Calculated properties

K2SeBr3I3 (space group R3m); DFT (PBE); calculated smallest direct gap 1.169 eV
AuTe2I (space group Pmma); r2SCAN meta-GGA; cell parameter a 12.99 angstrom; cell length b 4.094 angstrom; cell length c 4.809 angstrom; density 7.521 g cm⁻³; nearest-neighbor distance averaged over all atoms 2.892 angstrom; minimum first-shell distance around I 3.428 angstrom [measured: a = 12.579, b = 4.056, c = 4.741 Å (diffraction, on the paper's own axes)]
Cd2Mg2SSeTe2 (space group Pmm2); DFT (PBEsol); calculated smallest direct gap 1.042 eV
AgNaI2O6 (space group Pc); PBE+rVV10L; electron effective mass m* 0.79 m_e
α-quartz silicon dioxide (space group P3_221), under biaxial strain of +2% in the (0001) plane; r²SCAN+D3(BJ)-ATM (remark: without LO-TO splitting); maximum zone-center phonon frequency (no LO-TO splitting) 1164 1/cm [measured: unstrained SiO2 (P3221): highest zone-centre phonon = 1157 cm⁻¹ (1.5 K, infrared reflectivity fit)]
niobium(IV) carbide (space group P6_3/mmc), using the NbN cell parameters; DFT (PBE); bulk modulus B0 353 GPa [measured: unstrained NbC (Fm-3m): bulk modulus = 300 GPa (room-temperature experiment of Brown et al. 1966)]
BiLiSeTe (space group Pmn2_1); GW (G₀W₀@PBE); calculated smallest direct gap 1.395 eV
R8 Si (space group R-3); DFT (PBE); bulk modulus B0 80 GPa [measured: bulk modulus = 108 GPa (Si-XII (r8), pressure derivative fixed at 5, compression)]